Computed values

PBEsol predicts that Ge substituting for N (next to 3 Ga and 1 In) in InGa3Al2N6 [P3m1] (1 in 18) (remark: doubtful) has a cell spin magnetic moment of 0.119 μ_B and a largest on-site spin moment of 0.030 μ_B. r2SCAN gives a neutral C-site vacancy in Hf₂CN [R3̄m] (28-atom cell) a density of states within about 0.4 eV of the Fermi energy of 0.238 states/eV per atom. revTPSS predicts that a (112̄0)-oriented surface of Ga₅P₃As₂ [R3m] (5.9 Å film) (remark: doubtful: it includes the strain energy of another functional's geometry) has a surface formation energy of 0.72 J/m^2. WC predicts that a (010)-oriented surface of Al₃P₂As [Imm2] (17.8 Å film) has an E_vac − E_VBM of 5.47 eV. HSE06@PBE gives a (010)-oriented surface of Ga₃Al₂As₅ [Cm] (4.0 Å film) an electron affinity of 3.42 eV. HSE06 gives Bi₂SeTe₂ [R3m] a computed band gap of 0.72 eV. Experiment gives Bi2SeTe2 (R-3m) a band gap of 0.29 eV (maximum of Bi2Te3-Bi2Se3 solid solutions, near this composition). PET-OMat-S+D3(BJ) (machine-learned potential) gives a (010)-oriented surface of CaMgSi [Pnma] (4.4 Å film) a surface formation energy of 1.12 J/m^2. LAK gives a (100)-oriented surface of CaMnO₃ [Pnma] (7.9 Å film) (remark: not the ground state) a magnetic moment per atom of 0.60 Bohr magnetons per atom. optB88-vdW gives Fe at a substitutional site in Pd [Fm3̄m] (1 in 27) (remark: doubtful) a density of states within about 0.4 eV of the Fermi energy of 1.669 states/eV per atom. PBE predicts that sulvanite Cu₃NbSe₄ has a crystal density of 5.314 g/cm3, a mean distance to the closest neighbouring atom of 2.465 Å, a unit-cell parameter a of 5.722 Å and an average nearest-neighbor distance around Se (CN = 4) of 2.469 Å. In experiments on it, a = 5.655 Å (powder XRD). r2SCAN predicts that Al substituting for Ru in RuO2 [P42/mnm] (1 in 8) (remark: doubtful: it includes the strain energy of another functional's geometry) has an energy of substitution of -4.56 eV. PBEsol predicts that a neutral S interstitial in Mg2SSe [P-4m2] (32-atom cell) has a maximum change in position of a host atom of 1.077 Å. PBEsol+D3(BJ) predicts that InGaAl₄As₆ [C222] has a computed band gap of 1.30 eV. r2SCAN+rVV10 gives a sheet of ScSbSeTe2 an electron affinity of 4.67 eV. PBE gives a Si substitutional on Al in AlSb [Cmc2₁] (under +1.2% of biaxial strain in the (11-20) plane, 1 in 16) a unit-cell parameter a of 4.358 Å, a b-axis length of 7.702 Å, a lattice constant c of 7.320 Å, a mean dopant-site bond length (CN = 4) of 2.710 Å and a change in average atomic volume of -0.122 %. MACE-MPA-0 (machine-learned potential) predicts that Sc₃Hf₂ZrFeTe₂ [Amm2] has a S-wave velocity of the polycrystalline material of 2.206 km/s and a θD from the mean sound velocity of 264.1 K.